According to PBE, scandium indium aluminum nitride (Sc$_{3}$InAlN$_{5}$) [Imm2] ((001)-plane biaxial strain: -0.75%) has a first-shell In bond distance (max.) of 2.316 Å and an out-of-plane strain normal to (001) of 0.391 %. According to r2SCAN, WMo3 [P2/m] (-1.2% uniaxial strain along [001]) has a density of states N(E) averaged over approximately E$_{F}$ ± 0.2 eV of 0.515 states/eV per atom, a mean Fermi speed of 7.610 10⁵ m/s and a uniaxial stress (+ tensile, − compressive) of -4.451 GPa. At the r2SCAN+rVV10 level, Si3Ge3N8 [Cc] (+3.6% shear strain between [001] and [010]) shows a strain-induced change in total energy of 5.325 meV per atom and a τ$_{shear}$ of 4.185 GPa. Experimentally, Ge (Fd-3m) has a highest zone-centre phonon of 300 cm⁻¹ (at room temperature, by Raman spectroscopy, on intrinsic Ge). According to Tersoff (force field), 4H-Ge [P63/mmc] (+1% biaxial strain in the (0001) plane) (remark: without LO-TO splitting) has a highest phonon wavenumber at q = 0 (without LO–TO splitting) of 327 cm⁻¹. At the PBEsol level, L12 ScIr3 [Pm-3m] (remark: doubtful) shows a ρ of 17.46 g/cm^3. At the r2SCAN level, GeSi$_{2}$N$_{4}$ [R3m] (at 8 GPa) shows an a-axis length of 5.525 Å, a cell parameter along the c axis of 13.61 Å, a ρ of 5.118 g/cm^3, an average distance from each atom to its closest neighbor of 1.826 Å, a shortest N–neighbor distance in the first coordination shell of 1.774 Å and a first-shell N bond distance (max.) of 1.951 Å. Experimentally, Bi2Se3 (R-3m) has a hole mass of 0.125 m_e. At the PBE level, orthorhombic Bi$_{2}$Se$_{3}$ [Pnma] shows a hole eff. mass (directional harmonic avg.) of 0.597 m₀. According to PET-OMat-S (machine-learned potential), scandium indium aluminum nitride (Sc$_{2}$InAlN$_{4}$) [R$\bar{3}$m] has a Voigt–Reuss–Hill shear modulus of 108.3 GPa, a Young's modulus (Voigt–Reuss–Hill average) of 274.2 GPa, an elastic modulus C$_{11}$ of 369.4 GPa, an elastic modulus C$_{12}$ of 130.6 GPa, an elastic modulus C$_{13}$ of 88.80 GPa and an elastic modulus C$_{33}$ of 400.8 GPa. According to PBEsol, lanthanum lutetium oxide (LaLuO$_{3}$) [P2$_{1}$/m] ((001) plane strained biaxially by +2%, remaining dimensions unchanged) (remark: doubtful) has an average electron effective mass of 1.43 m₀. At the revPBE level, Co3O4 [Fd-3m] (remark: not the ground state) shows a net magnetic moment μ of 0.43 μB/atom. According to PET-OMat-S (machine-learned potential), niobium molybdenum nitride (NbMo$_{2}$N$_{3}$) [P$\bar{6}$m2] ((10$\bar{1}$0)-plane biaxial strain: -1%) has a strain-induced change in total energy of 4.031 meV per atom and an average in-plane stress (tensile positive) of -6.378 GPa. In the lab, YTaO4 (P2/c) shows a volume of 12.22 Å³/atom (diffraction). According to r2SCAN, M'-YTaO$_{4}$ [P2/c] has a V/N of 12.3 Å3/atom. According to PBEsol, ScLuAl2O6 [P-3m1] has an average electron effective mass of 0.41 m₀. According to PBE, sodium yttrium scandium sulfide (NaY$_{2}$ScS$_{4}$) [C2/m] (remark: doubtful: the average over energy may be far from the value at the Fermi level itself, and can even change the other way) has a density of states N(E) averaged over approximately E$_{F}$ ± 0.2 eV of 0.354 states/eV per atom. At the GW (G0W0 from PBE) level, K$_{3}$Bi intermetallic [Fm$\bar{3}$m] (at 2 GPa) shows a calculated E$_{gap}$ of 1.32 eV. According to GFN1-xTB (tight binding), Al$_{4}$PAs$_{2}$Sb [Pm] (+2.4% axial strain along [001] at fixed cross-section) has a strain-induced change in total energy of 4.102 meV per atom and a uniaxial stress (+ tensile, − compressive) of 2.333 GPa.